First-principles data

According to DFT-PBEsol, Ga6AlP3As4 (space group R3m) (+2% biaxial strain in the (0001) plane) has an average volume per atom of 22.2 Å3/atom.
According to GFN1-xTB (tight binding), In3GaN4 (space group P63mc) (+2% biaxial strain in the (10-10) plane) has an average volume per atom of 16.4 Å3/atom.
At the DFT (LDA) level, TiSn3S3Se5 (space group P3m1) shows an average volume per atom of 22.4 Å3/atom.
At the DFT (LDA) level, zinc-blende GaAs (space group F-43m) (+1.5% uniaxial strain along [110]) shows an average volume per atom of 22.7 Å3/atom. When unstrained GaAs (F-43m) is measured, the volume is 22.59 Å³/atom (diffraction).
According to MACE-MPA-0 (machine-learned potential), Cd4Hg2S3Se3 (space group P3m1) has an average volume per atom of 28.5 Å3/atom.
According to SevenNet-l3i5 (machine-learned potential), Co2PtNiSi4 (space group Pm) (-1.2% uniaxial strain along [010]) has an average volume per atom of 12.8 Å3/atom.
According to PET-OMat-S (machine-learned potential), Mo3Co8Al (space group R3m) has an average volume per atom of 11.9 Å3/atom.
According to GFN1-xTB (tight binding), Ga5AlP6 (space group C222) (-1.2% biaxial strain in the (001) plane) has an average volume per atom of 22.0 Å3/atom.
According to DFT-PBEsol, GaAlAsSb (space group R3m) (+1% uniaxial strain along [0001]) has an average volume per atom of 25.9 Å3/atom.
According to non-SCC DFTB (tight binding), SiO2 (space group P212121) (-0.75% biaxial strain in the (100) plane) has an average volume per atom of 13.3 Å3/atom. When unstrained SiO2 (P212121) is measured, the volume is 15.57 Å³/atom (diffraction).
According to SevenNet-0 (machine-learned potential), CsLaTiNbO6 (space group F-43m) has an average volume per atom of 13.5 Å3/atom.
At the SevenNet-l3i5 (machine-learned potential) level, W3MoCrN5 (space group P3m1) (+0.5% uniaxial strain along [0001]) shows an average volume per atom of 10.1 Å3/atom.
According to DFT-PBEsol, CoSb2 (space group Pnnm) has an average volume per atom of 19.6 Å3/atom.
At the DFT-PBE level, Cu3Sn (space group Pmmn) (at 9 GPa) shows an average volume per atom of 13.6 Å3/atom. In experiments on Cu3Sn (Pmmn) at ambient pressure, the volume is 14.05 Å³/atom (diffraction).
According to revPBE+D3(BJ), wurtzite ZnSe has an average volume per atom of 22.4 Å3/atom. Measurements on it find a volume of 22.39 Å³/atom (diffraction).
At the DFT-PBE level, Sc3Ga2N5 (space group I4/mmm) (-1.2% biaxial strain in the (001) plane) shows an average volume per atom of 10.8 Å3/atom.